Calculated properties

Formula & Symmetry & Case & Theory & Result & lab value \\
\hline
LiGeBO$_4$ & #82 & - & r²SCAN & D$_{calc}$ 3.67 g/cm³; energy relative to the most stable decomposition products -16 meV per atom; E$_{coh}$ per atom 5.55 eV atom⁻¹ & - \\
Y4Co2Cu3 & P2/m & - & r²SCAN & V/N 19.6 Å³/atom & - \\
chromium molybdenum oxide (CrMoO$_4$) & #109 & - & r2SCAN+U & calculated E$_g$^dir 1.29 eV & - \\
CuScS2 & P3m1 & - & GGA-PBE & enthalpy of formation -1.30 eV atom⁻¹ & - \\
cesium bromide (CsBr$_7$) & #166 & - & HSEsol & enthalpy of formation -0.40 eV atom⁻¹ & - \\
Au$_3$In intermetallic & #194 & no spin & r²SCAN & V/N 18.5 Å³/atom & Au3In (Pmmn): volume = 17.98 Å³/atom (diffraction) \\
yttrium boride (YB$_6$) & #221 & - & GGA-PBE & net magnetization 0.00 μB/atom & - \\
zirconium copper arsenide (Zr$_6$CuAs$_2$) & #189 & - & r²SCAN & D$_{calc}$ 7.10 g/cm³; energy relative to the most stable decomposition products 21 meV per atom; E$_{coh}$ per atom 5.60 eV atom⁻¹; density of states at the Fermi level 0.82 per eV per atom & - \\
potassium nickel antimonide (KNi$_2$Sb$_2$) & #12 & - & r²SCAN & D$_{calc}$ 5.59 g/cm³; energy relative to the most stable decomposition products 49 meV per atom; E$_{coh}$ per atom 3.33 eV atom⁻¹; density of states at the Fermi level 0.46 per eV per atom & - \\
Th$_2$BaTeSe$_4$ & #26 & - & r2SCAN+rVV10 & V/N 30.3 Å³/atom & - \\
scandium arsenide (Sc$_3$As$_2$) & #127 & - & GGA-PBE & V/N 19.9 Å³/atom & Sc3As2 (Pnma): volume = 20.49 Å³/atom (diffraction) \\
barium arsenide (Ba$_4$As$_3$) & #220 & - & HSEsol & D$_{calc}$ 5.41 g/cm³; energy relative to the most stable decomposition products 77 meV per atom & - \\
strontium vanadium telluride (SrVTe$_3$) & #194 & - & GGA-PBE & enthalpy of formation -0.69 eV atom⁻¹ & - \\
strontium tantalum oxide (Sr$_2$Ta$_2$O$_7$) & #36 & - & r²SCAN & calculated VBM–CBM gap 3.51 eV & Sr2Ta2O7 (Cmcm): band gap = 4.6 eV (powder) \\
CuSr$_2$O$_2$F$_2$ & #139 & - & r²SCAN & V/N 14.3 Å³/atom & - \\
scandium magnesium aluminum silicide (Sc$_2$MgAl$_2$Si$_2$) & #12 & - & GGA-PBE & net magnetization 0.00 μB/atom & - \\
iron aluminum oxide (FeAlO$_3$) & #33 & - & r2SCAN+U & D$_{calc}$ 4.39 g/cm³; energy relative to the most stable decomposition products 21 meV per atom & - \\
cesium silver fluoride (CsAg$_2$F$_5$) & #15 & - & r2SCAN+rVV10 & enthalpy of formation -1.78 eV atom⁻¹ & - \\
CoAs$_2$O$_6$ & #162 & - & r2SCAN+U & bulk modulus B$_0$ 169 GPa & - \\
SrCaAgZn & F-43m & - & r²SCAN & net magnetization 0.00 μB/atom & - \\
aluminum ruthenium oxide (AlRuO$_4$) & #109 & - & HSE & net magnetization 0.00 μB/atom & - \\
GdCrC2 & P6_3/mmc & - & r²SCAN & enthalpy of formation -0.21 eV atom⁻¹ & - \\
sodium strontium arsenide (NaSrAs) & #194 & - & HSEsol & V/N 26.1 Å³/atom & NaSrAs (P-62m): volume = 27.04 Å³/atom (diffraction) \\
GdTiN2 & R-3m & - & r²SCAN & enthalpy of formation -1.74 eV atom⁻¹ & - \\
thallium aluminum telluride (TlAl$_3$Te$_5$) & #4 & - & r2SCAN+rVV10 & enthalpy of formation -0.49 eV atom⁻¹ & - \\
Cs$_3$NiO$_4$ & #2 & - & r2SCAN+U & enthalpy of formation -1.19 eV atom⁻¹ & - \\
rubidium samarium oxide (RbSmO$_2$) & #166 & - & GGA-PBE & D$_{calc}$ 5.97 g/cm³; energy relative to the most stable decomposition products -86 meV per atom & - \\
α-BiB$_3$O$_6$ & - & - & r²SCAN & r2SCAN high-frequency relative permittivity 3.31 & electronic permittivity = 3.3 (monoclinic, single crystal, along c, 300 K, polarized IR reflectivity) \\
cobalt technetium oxide (CoTcO$_3$) & #15 & - & r²SCAN & V/N 10.5 Å³/atom & - \\
Mn$_2$OI$_2$ & #139 & transition: Néel & r2SCAN+U+rVV10 fit to orders, Monte Carlo & T_N (fit to magnetic configurations) 201 K & - \\
lithium iron molybdenum oxide (Li$_3$Fe$_2$MoO$_6$) & #12 & - & r²SCAN & V/N 9.2 Å³/atom & - \\
GdReO4Br2 & I-4m2 & - & r²SCAN & enthalpy of formation -2.15 eV atom⁻¹ & - \\